| formula | space group | system | method | volume [Å³ per atom] | measured |
|---|---|---|---|---|---|
| orthorhombic TaTiGe<sub>2</sub>Si<sub>2</sub> | F222, No. 22 | - | PBEsol | 14.8 | - |
| AgCu2In | P-6m2 | - | PET-OMat-S (machine-learned potential) | 18.4 | - |
| rock-salt yttrium monosulfide | Fm-3m, No. 225 | ε_[110] = +2%, uniaxial | r2SCAN | 21.2 | unstrained YS (Fm-3m): volume = 20.65 Å³/atom (diffraction) |
| tetragonal LaPd<sub>2</sub>Pb | P4/mmm, No. 123 | - | LDA | 20.9 | - |